DFT results

r2SCAN meta-GGA gives LaCu5Si in P3 a volume per atom of 15.9 Å³ per atom.
r2SCAN meta-GGA predicts that NaSrCd2GeBi in P21/m has a volume per atom of 26.9 Å³ per atom.
r2SCAN meta-GGA gives Mg3PtO5 in Pmn21 (NM calculation) a volume per atom of 9.9 Å³ per atom.
r2SCAN+rVV10 predicts that Cr2GeTe3 in P63/mmc has a volume per atom of 24.1 Å³ per atom.
r2SCAN meta-GGA gives W3SiN5 in P-31m a volume per atom of 10.5 Å³ per atom.
r2SCAN meta-GGA gives GeNb2O5 in P-1 a volume per atom of 14.6 Å³ per atom.
r2SCAN meta-GGA gives Co2Si3 in Pcca a volume per atom of 11.7 Å³ per atom.
r2SCAN+rVV10 gives ZrAs2O5 in P-1 a volume per atom of 14.1 Å³ per atom.
GGA-PBEsol gives Ir2OsO6 in P42/mnm a volume per atom of 10.5 Å³ per atom.
r2SCAN meta-GGA gives Al2SiO5 in C2/c a volume per atom of 9.1 Å³ per atom. Experimentally, Al2SiO5 (P-1) has a volume of 9.19 Å³/atom (diffraction).
r2SCAN meta-GGA gives TaFeAl2 in Cmcm a volume per atom of 14.8 Å³ per atom.
r2SCAN meta-GGA gives VS in P63/mmc a volume per atom of 15.7 Å³ per atom. In the lab, it shows a volume of 14.21 Å³/atom (diffraction).
r2SCAN meta-GGA predicts that Mn2GaSi in Cmcm has a volume per atom of 13.5 Å³ per atom.
r2SCAN meta-GGA gives V3SiC2 in P63/mmc a volume per atom of 10.4 Å³ per atom.
r2SCAN meta-GGA gives In4Sn3O12 in R3 a volume per atom of 12.1 Å³ per atom.
r2SCAN meta-GGA predicts that Ta14NbRh in Cmmm has a volume per atom of 17.7 Å³ per atom.